Calculated properties

hybrid DFT (HSE06) run on ilmenite-type calcium metastannate, niobium atom occupying a tin lattice site, 1 in 8 finished: calculated widest gap near the Fermi level = 3.809 eV, calculated gap between filled and empty levels = 1.095 eV, net spin moment of the cell = 1 μB, largest spin moment on one atom = 0.538 μB [measured: undoped CaSnO3 (R-3): band gap = 4.4 eV (powder, optical absorption)]
rev-vdW-DF2 run on CdI2-type nickel(IV) oxide, boron atom occupying an oxygen lattice site, 1 in 18 (remark: doubtful) finished: calculated widest gap near the Fermi level = 0.259 eV
r2SCAN+rVV10 run on ScTaO4 in P2/m, neutral Sc vacancy, 24-atom cell finished: calculated widest gap near the Fermi level = 3.279 eV, calculated gap between filled and empty levels = 0.000 eV
HSE06+D3(BJ) run on W2SSe3 in Pmm2 finished: calculated widest gap near the Fermi level = 1.367 eV, calculated gap between filled and empty levels = 1.367 eV
SOGGA run on Cd2HfSnO6 in #146 finished: calculated widest gap near the Fermi level = 1.873 eV, calculated gap between filled and empty levels = 1.873 eV
DFT-PBEsol run on zirconium tungstate in #31, lanthanum atom occupying a zirconium lattice site, 1 in 4 finished: calculated widest gap near the Fermi level = 3.448 eV, calculated gap between filled and empty levels = 0.000 eV [measured: undoped ZrW2O8 (P213): band gap = 4.0 eV (powder)]
DFT (r2SCAN) run on K2AsHF6 in #1, neutral fluorine vacancy (site 5 of 6), 30-atom cell (remark: doubtful) finished: calculated widest gap near the Fermi level = 1.913 eV
hybrid DFT (HSE06) run on GeSi8C in #8, neutral antisite silicon on the germanium sublattice, 60-atom cell finished: calculated widest gap near the Fermi level = 0.317 eV, calculated gap between filled and empty levels = 0.317 eV
hybrid DFT (HSE06) run on SrCaNI in #186 finished: calculated widest gap near the Fermi level = 3.084 eV, calculated gap between filled and empty levels = 3.084 eV
B1WC run on Ag2HgSiSe2Te2 in #5, zinc atom occupying a mercury lattice site, 1 in 4 finished: calculated widest gap near the Fermi level = 0.961 eV, calculated gap between filled and empty levels = 0.961 eV
HSE06+D3(BJ) run on ZrSn4Se10 in #164, neutral selenium vacancy (site 4 of 5), 45-atom cell finished: calculated widest gap near the Fermi level = 0.914 eV, calculated gap between filled and empty levels = 0.914 eV
DFT (r2SCAN) run on Ga5Al3As6Sb2 in #6 finished: calculated widest gap near the Fermi level = 0.906 eV, calculated gap between filled and empty levels = 0.906 eV
HSE06+D3(BJ) run on W2MoS4Se2 in #187, vanadium atom occupying a molybdenum lattice site, 1 in 4 finished: calculated widest gap near the Fermi level = 1.051 eV, calculated gap between filled and empty levels = 0.000 eV
hybrid DFT (HSE06) run on Cd4SSeTe2 in I-42m, Bi substituting for S, 1 in 4 finished: calculated widest gap near the Fermi level = 0.743 eV, calculated gap between filled and empty levels = 0.000 eV
DD-RSH-CAM run on titanium trisulphide in #11 finished: calculated widest gap near the Fermi level = 1.182 eV, calculated gap between filled and empty levels = 1.182 eV [measured: band gap = 1.3 eV]
MN12-SX run on Na2PdO3 in #12, lithium atom occupying a sodium lattice site (site 2 of 3), 1 in 12 finished: calculated widest gap near the Fermi level = 3.405 eV, calculated gap between filled and empty levels = 3.405 eV
LAK run on Cd5ZnSe5Te in #1, chlorine atom occupying a selenium lattice site (site 2 of 5), 1 in 10 finished: calculated widest gap near the Fermi level = 1.292 eV, calculated gap between filled and empty levels = 0.000 eV
hybrid DFT (HSE06) run on GeBrAt in #156, selenium atom occupying an astatine lattice site, 1 in 9 finished: calculated widest gap near the Fermi level = 2.218 eV, calculated gap between filled and empty levels = 0.000 eV
AM05 run on wurtzite cadmium(II) selenide, niobium atom occupying a cadmium lattice site, 25% Nb (remark: doubtful: the moment doesn't fit the electron count, so bands are partly filled on this k-mesh) finished: calculated widest gap near the Fermi level = 0.439 eV, calculated gap between filled and empty levels = 0.000 eV [measured: undoped CdSe (α, P63mc): band gap = 1.74 eV (298 K)]
r2SCAN+D3(BJ) run on BaGa2B2O7 in #63, indium atom occupying a gallium lattice site, 1 in 4 finished: calculated widest gap near the Fermi level = 4.333 eV, calculated gap between filled and empty levels = 4.333 eV
GW (G0W0 from r2SCAN) run on SnSi5N8 in #6, neutral nitrogen vacancy (site 4 of 8), 28-atom cell finished: calculated widest gap near the Fermi level = 1.291 eV, calculated gap between filled and empty levels = 0.916 eV
hybrid DFT (HSE06) run on Li2ZnGeSe4 in Pc, Mg substituting for Li (site 1 of 2), 1 in 8 finished: calculated widest gap near the Fermi level = 2.457 eV, calculated gap between filled and empty levels = 0.000 eV [measured: undoped Li2ZnGeSe4 (Pc): band gap = 2.5 eV (powder, diffuse reflectance)]
hybrid DFT (HSE06) run on BeZnSn2As4 in #121 finished: calculated widest gap near the Fermi level = 0.841 eV, calculated gap between filled and empty levels = 0.841 eV
MS-B86bl run on Cd2HgSe2Te in #8, neutral tellurium vacancy, 36-atom cell finished: calculated widest gap near the Fermi level = 0.713 eV, calculated gap between filled and empty levels = 0.713 eV